At the DFT-PBEsol level, Hf2WTiO8 [C2/m, No. 12] ((010) biaxial strain, ε = +1.6%) shows a calculated band gap of 0.00 eV.
At the PBE0 level, gallium selenide [I4/mcm, No. 140] (+2.4% [110] uniaxial strain) (remark: doubtful) shows a calculated band gap of 1.28 eV. In the lab, unstrained GaSe (phase not stated) shows a band gap of 2.02 eV.
According to DFT-PBE, Cd3SSeTe [P3m1, No. 156] has a calculated band gap of 0.00 eV.
At the DFT-HSE06 level, AuGaTe2 [P-3m1, No. 164] shows a calculated band gap of 0.00 eV.
According to PBE0@PBE, WMoS2Se2 [Cm, No. 8] ((100) biaxial strain, ε = -0.5%) has a calculated band gap of 1.92 eV. In the lab, WMoS2Se2 (alloy, P63/mmc) shows an optical gap of 1.74 eV (nanostructure, UV-Vis absorbance).
According to MS2, ordered Mg0.5Zn0.5O [P-4m2, No. 115] ((001) biaxial strain, ε = +0.5%) has a calculated band gap of 1.94 eV. Experimentally, Mg0.5Zn0.5O (alloy, P63mc) has a band gap of 4.5 eV (film).
According to DFT-HSE06, Ge2Sc2Te5 [P-3m1, No. 164] has a calculated band gap of 1.04 eV.
According to DFT-HSE06, Ti2SiGeO8 [Immm] (+1.5% biaxial strain in the (001) plane) has a calculated band gap of 2.75 eV.
At the DFT (LDA) level, Ti3W3Al2C4 [P-3m1, No. 164] shows a calculated band gap of 0.00 eV.
At the DFT-PBEsol level, PtReSe4 [P2/m] shows a calculated band gap of 0.00 eV.
At the DFT-PBEsol level, Pt2NiGe2 [Amm2, No. 38] shows a calculated band gap of 0.00 eV.
According to GW (G0W0@PBE), matlockite-type SrFCl [P4/nmm] has a calculated band gap of 8.60 eV.
According to HSE06@PBE, corundum-type gallium oxide has a calculated band gap of 3.98 eV. As measured, it has a band gap of 5.1 eV (α, corundum).
At the GW (G0W0@PBE) level, ordered Sc0.5Ga0.5N [P3m1, No. 156] (with the lattice vectors of AlGaN2) shows a calculated band gap of 3.98 eV.
At the B3LYP level, Li2VBiO6 [R3, No. 146] (with the lattice vectors of Li2NbBiO6) shows a calculated band gap of 2.75 eV.
At the DFT-HSE06 level, Pb2ZrGeO6 [Amm2, No. 38] (-3.6% biaxial strain in (100), no Poisson relaxation) shows a calculated band gap of 3.62 eV.
According to DFT-PBEsol, SnGe2Te3 [P3m1, No. 156] has a calculated band gap of 0.36 eV.
According to DFT (LDA), RhNiCu [I4mm, No. 107] (+2% biaxial strain in (001), no Poisson relaxation) has a calculated band gap of 0.00 eV.
According to SCAN, TlYGe2N4 [I-4, No. 82] (with the lattice vectors of TlBiGe2N4) has a calculated band gap of 1.22 eV.
According to AM05, Ga3AlPSb3 [Cm, No. 8] has a calculated band gap of 0.00 eV.
At the DFT-PBEsol level, Zr2NSe [P4/mmm, No. 123] shows a calculated band gap of 0.00 eV.
At the DFT-HSE06 level, Cs2PbCdBr6 [P4/mmm] shows a calculated band gap of 1.51 eV.
At the DFT-HSE06 level, CsCdI2Br [C2, No. 5] shows a calculated band gap of 2.43 eV.
According to DFT (LDA), In2CS [P3m1, No. 156] ((0001) biaxial strain, ε = +1%) has a calculated band gap of 0.00 eV.